At the r2SCAN level, Rh$_{2}$CoAl$_{3}$ [Cmmm] shows a theoretical energy band gap of 0.0 eV.

According to AM05, Zn$_{2}$LaSi$_{2}$ [P4/mmm] (in the unit cell of Mg$_{2}$LaSi$_{2}$) has a density of states within about 0.2 eV of the Fermi energy of 0.349 states/eV per atom.

According to r2SCAN+rVV10, MoSSe [Pm] has a V/N of 20 Å³/atom.

At the OFR2 level, NbW$_{3}$S$_{3}$Se$_{5}$ [P3m1] (P = 2 GPa) shows a density of states within about 0.4 eV of the Fermi energy of 0.228 states/eV per atom.

According to SevenNet-0 (machine-learned potential), sodium niobate [P4mm] (+3.6% [001]/[110] shear strain) has an energy relative to the unstrained structure of 2.227 meV per atom and a shear stress component of 1.556 GPa.

At the r2SCAN level, VCd$_{12}$ [Im$\bar{3}$] shows a total magnetic moment per atom of 0.2 Bohr magnetons per atom.

According to PET-OMat-S (machine-learned potential), ordered AlP$_{0.8}$Sb$_{0.2}$ [R3m] (ε_[0001] = -0.75%, uniaxial) has an energy relative to the unstrained structure of 0.509 meV per atom and a σ (uniaxial, tension positive) of -0.987 GPa.

At the HSE06 level, Y$_{5}$ScGa$_{2}$O$_{2}$ [Amm2] (+3% [010]/[100] shear strain) shows a density of states within about 0.2 eV of the Fermi energy of 0.540 states/eV per atom.

According to HSE06, Ti$_{2}$Co$_{3}$Ga [R$\bar{3}$m] has a theoretical energy band gap of 0.0 eV.

At the PET-MAD-S 1.6 (machine-learned potential) level, Ca$_{2}$SrAl$_{2}$As$_{4}$ [C2/m] (remark: without LO-TO splitting) shows a top zone-centre optical mode of 378 cm-1.

According to PBEsol+DMFT, Ir$_{2}$Ni [Cmmm] has a largest local d moment surviving at long times in the paramagnet of 0.171 μ_B, a largest instantaneous d-shell magnetic moment of 1.071 μ_B and a quasi-particle mass in units of the bare band mass of 1.217.

According to r2SCAN, Mn$_{5}$C$_{3}$ [I4/mcm] (in the unit cell of Mn$_{5}$B$_{3}$) (remark: doubtful: a control may not isolate what it is meant to, or may not be quite as described) has a G$_{H}$ of 84.72 GPa, an E$_{Hill}$ of 219.9 GPa, an elastic stiffness constant C$_{11}$ of 320.8 GPa, an elastic stiffness constant C$_{12}$ of 78.44 GPa, an elastic stiffness constant C$_{13}$ of 134.9 GPa and an elastic stiffness constant C$_{33}$ of 295.8 GPa.

At the LDA level, ordered CdSe$_{0.5}$Te$_{0.5}$ [Amm2] shows a density of states within about 0.2 eV of the Fermi energy of 0.255 states/eV per atom and a ⟨v$_{F}$⟩ of 4.896 10⁵ m/s.

According to HSE06, Ru13Ir3 [P4/mmm] has a theoretical energy band gap of 0.0 eV.

At the HSE06 level, Fe$_{6}$GaTl [P4/mmm] (remark: doubtful: it relaxed to a cell whose proportions differ from the given one's by over 8%) shows an E$_{form}$ of 0.1 eV/atom.

According to HSE06, Zr$_{2}$Pd$_{2}$InP [I$\bar{4}$2d] has a theoretical minimum direct band gap of 0.726 eV and a 50th-percentile optical transition energy of 2.852 eV.

At the LDA+U level, high-pressure uranium trioxide (+1.8% [100]/[010] shear strain) shows an energy relative to the unstrained structure of 1.319 meV per atom and a shear stress component of 1.792 GPa.

According to vdW-DF-C09, C$_{5}$H$_{5}$Br$_{2}$N [Pca2$_{1}$] (P = 3 GPa) (remark: doubtful: it relaxed to a cell whose proportions differ from the given one's by over 8%) has a V/N of 11 Å³/atom. When C5H5Br2N (Pca21) at ambient pressure is measured, the volume is 13.59 Å³/atom (293 K, diffraction).

At the MGGAC level, Nb$_{2}$CoNi$_{2}$Si$_{4}$ [P3m1] shows a density of states within about 0.2 eV of the Fermi energy of 0.529 states/eV per atom.

At the MS-B86bl level, KU$_{2}$Te$_{6}$ [Immm] (remark: doubtful: it includes the strain energy of another functional's geometry) shows an E$_{form}$ of -0.6 eV/atom.

According to ωB97X, Sn$_{3}$Br$_{4}$I$_{2}$ [P$\bar{3}$m1] (-2% equibiaxial strain in (0001)) has a theoretical energy band gap of 6.5 eV.

At the OFR2 level, Sc$_{4}$PAsBi$_{2}$ [P2/m] (-1% equibiaxial strain in (010)) shows a theoretical energy band gap of 0.0 eV.

According to HSE06+D3(BJ), C$_{2}$H$_{10}$N$_{2}$Te$_{5}$ [P2$_{1}$2$_{1}$2] (remark: doubtful: it includes the strain energy of another functional's geometry) has an E$_{form}$ of 0.1 eV/atom.

At the HSE06 level, GaSeF [P63mc] shows an E$_{form}$ of -1.2 eV/atom.

At the r2SCAN level, Y$_{2}$TiCoSi$_{2}$ [P$\bar{4}$m2] shows an E$_{form}$ of -0.7 eV/atom.

At the rVV10 level, C6H18AlCl3N2 [Pnma] shows an electron band mass of 1.31 m₀.

At the PBEsol level, Ni$_{2}$PdSn$_{2}$ [P3m1] (+1.5% equibiaxial strain in (0001)) shows a density of states within about 0.2 eV of the Fermi energy of 0.454 states/eV per atom, an energy relative to the unstrained structure of 6.557 meV per atom and a ⟨σ$_{∥}$⟩ (tension positive) of 4.384 GPa.

According to PBEsol, VAg$_{3}$ [Pm$\bar{3}$m] has a V/N of 17 Å³/atom.

At the r2SCAN level, Fe$_{5}$Si$_{7}$ [I4mm] (-1% equibiaxial strain in (001)) (remark: doubtful) shows an energy relative to the unstrained structure of 3.043 meV per atom and a ⟨σ$_{∥}$⟩ (tension positive) of -3.971 GPa.

At the LDA+SOC level, As$_{2}$SSe$_{2}$ [C2/m] (P = 0.5 GPa) shows an electron band mass of 0.13 m₀.

According to r2SCAN, CdCrSi$_{4}$O$_{10}$ [P4/ncc] has a theoretical energy band gap of 2.1 eV.

At the r2SCAN+SOC level, AuPd$_{4}$Sb [R$\bar{3}$m] shows a V/N of 19 Å³/atom.